At the GGA-PBEsol level, ZnCd4HgS6 (space group No. 6) shows a volume of 24 Å³/atom.
In experiments on InSb (F-43m), the volume is 33.85 Å³/atom (diffraction). According to GGA-PBE, β-tin-type InSb (space group I-4m2) has a volume of 28 Å³/atom.